Simulation summary

crystal & space group & case & method & result & measured \\
\hline
MgZnO₂ & C2/m, no. 12 & -2% uniaxial strain along [010] & LDA & calculated VBM–CBM gap 2.22 eV & MgZnO2 (alloy, P63mc): band gap 4.5 eV (film) \\
Ta₂Nb₄CN₂ & C2, no. 5 & - & BEEF-vdW & DOS near EF (about ±0.2 eV) 0.329 states/eV per atom & - \\
Ag₂CdSiSTe₃ & Cm, no. 8 & - & HSE & ΔEf -0.33 eV/atom & - \\
MgCdZn₄Se₂Te₄ & C222, no. 21 & - & r2SCAN+SOC & conduction-band effective mass 0.13 m₀ & - \\